Calculated properties

With PET-OMat-S (machine-learned potential), we obtain for NiPdSn2 (P-3m1) a heat of formation of -0.38 eV per atom. With MACE-MPA-0 (machine-learned potential), we obtain for full-Heusler HfNi2Sn (Fm-3m) a heat of formation of -0.50 eV per atom. Calculations on ZnSe (Fm-3m) with DFT (LDA) yield a heat of formation of -0.42 eV per atom. In the lab, ZnSe (F-43m) shows a formation enthalpy of -38 kcal/mol, or -0.824 eV/atom (298 K). Calculations on NbW2 (P-3m1) with PET-OMAD-S (machine-learned potential) yield a heat of formation of -0.04 eV per atom. Calculations on AgSn3 (I4/mmm) with PET-OMat-S (machine-learned potential) yield a heat of formation of 0.05 eV per atom. Calculations on Ag2AuPd (P-6m2) with DFT-PBEsol yield a heat of formation of -0.04 eV per atom. Calculations on BGaP2 (P-4m2) with PET-OMat-S (machine-learned potential) yield a heat of formation of -0.20 eV per atom. With DFT-PBE, we obtain for B2 RuSc (Pm-3m) (remark: doubtful: it includes the strain energy of another functional's geometry) a heat of formation of -0.51 eV per atom. As measured, RuSc (Pm-3m) has a formation enthalpy of -89 kJ/mol (give or take 0.023, by direct synthesis calorimetry). With MACE-MPA-0 (machine-learned potential), we obtain for Nb2MoCN2 (P-6m2) a heat of formation of -0.55 eV per atom. With DFT-PBEsol, we obtain for AlC2Nb (P3m1) (remark: doubtful: the cell's symmetry or starting geometry may have kept it from a lower structure) a heat of formation of 0.05 eV per atom. Calculations on AlGaInP3 (P3m1) with DFT (r2SCAN) yield a heat of formation of -0.51 eV per atom. With DFT-PBE, we obtain for NTiW (R3m) a heat of formation of -0.69 eV per atom. Calculations on Br3ClCu4 (P-43m) with PBE+SOC (remark: doubtful: it includes the strain energy of another functional's geometry) yield a heat of formation of -0.37 eV per atom. With revPBE, we obtain for CsS2 (I4/mmm) a heat of formation of -0.71 eV per atom. Calculations on GePt2Si (P4/mmm) with DFT (r2SCAN) yield a heat of formation of -0.16 eV per atom. With DFT (r2SCAN), we obtain for InP3 (R-3m) a heat of formation of -0.15 eV per atom. Calculations on Al2CoCu (Fm-3m) with WC yield a heat of formation of -0.37 eV per atom. Calculations on Heusler AlNbRu2 with DFT-PBEsol yield a heat of formation of -0.64 eV per atom. Calculations on P2Ru (Immm) with DFT-PBEsol yield a heat of formation of -0.31 eV per atom. With DFT-PBEsol, we obtain for TaTiC (P3m1) a heat of formation of -0.65 eV per atom. Calculations on CHf2P (R-3m) with DFT (r2SCAN) (remark: doubtful: it includes the strain energy of another functional's geometry) yield a heat of formation of -1.22 eV per atom. Calculations on LiNa3Te2 (Pn-3m) with DFT-PBEsol yield a heat of formation of -0.89 eV per atom. With DFT (r2SCAN), we obtain for HfSiC2 (P-4m2) (remark: doubtful) a heat of formation of -0.14 eV per atom. With PET-OMAD-S (machine-learned potential), we obtain for Cu2Si2Sr (I4/mmm) a heat of formation of -0.40 eV per atom. Calculations on AlCu2Ru (Fm-3m) with PET-OMAD-S (machine-learned potential) yield a heat of formation of -0.04 eV per atom. With DFT-PBE, we obtain for Cr3Si-type Nb3Sb a heat of formation of -0.26 eV per atom. With DFT-PBE, we obtain for AlN2Sc (P-4m2) a heat of formation of -1.39 eV per atom. Calculations on Sr3CaS4 (Pm-3m) with PET-MAD-S 1.6 (machine-learned potential) yield a heat of formation of -2.49 eV per atom. With DFT-PBEsol, we obtain for Al4As3P (P-43m) a heat of formation of -0.47 eV per atom. With DFT-PBE, we obtain for O4SiSn (I4_1md) a heat of formation of -1.94 eV per atom. Calculations on FeSSe (P2/m) (1:1 superlattice) with DFT-PBEsol yield a heat of formation of -0.54 eV per atom. With DFT-PBE, we obtain for InAlAsSb (P3m1) a heat of formation of -0.23 eV per atom.